ZnPt (P-6m2, No. 187) / PET-OMat-S (machine-learned potential) / volume 15.0 Å^3/atom [lab value: ZnPt (P4/mmm): volume 14.40 Å³/atom (diffraction)]
cubic BAs, (111) plane strained biaxially by +1.6% / PET-OMat-S (machine-learned potential) / volume 14.4 Å^3/atom [lab value: unstrained BAs (F-43m): volume 13.63 Å³/atom (diffraction)]
TiCd (P4/nmm, No. 129), (001) plane strained biaxially by +2% / PBEsol / volume 18.5 Å^3/atom [lab value: unstrained TiCd (P4/nmm): volume 18.88 Å³/atom (diffraction)]
CdZnTe2 (P3m1, No. 156) / PBEsol / volume 31.1 Å^3/atom
diamond-cubic Ge (Fd-3m, No. 227) / LDA / volume 22.2 Å^3/atom [lab value: volume 22.64 Å³/atom (298 K, diffraction)]
Pb (Fm-3m), at 1 GPa / MEAM (force field) / volume 29.7 Å^3/atom [lab value: Pb (Fm-3m) at ambient pressure: volume 30.32 Å³/atom (diffraction)]
Sb2AlP3 (I-4m2, No. 119) / PET-OMat-S (machine-learned potential) / volume 26.0 Å^3/atom
RuCoNiAl3 (P4mm, No. 99) / PBEsol / volume 12.1 Å^3/atom
zincblende CdS / Stillinger-Weber (force field) / volume 24.8 Å^3/atom [lab value: volume 24.81 Å³/atom (diffraction)]
MgCdSe2 (R-3m, No. 166) / PET-MAD-S 1.6 (machine-learned potential) / volume 21.7 Å^3/atom
sphalerite-type CdTe, ε_[001] = -1.5%, uniaxial / PBE / volume 36.2 Å^3/atom [lab value: unstrained CdTe (F-43m): volume 34.01 Å³/atom (diffraction)]
HgF2 (Fm-3m), at 3 GPa / MACE-MPA-0 (machine-learned potential) / volume 14.7 Å^3/atom [lab value: HgF2 (Fm-3m) at ambient pressure: volume 14.17 Å³/atom (diffraction)]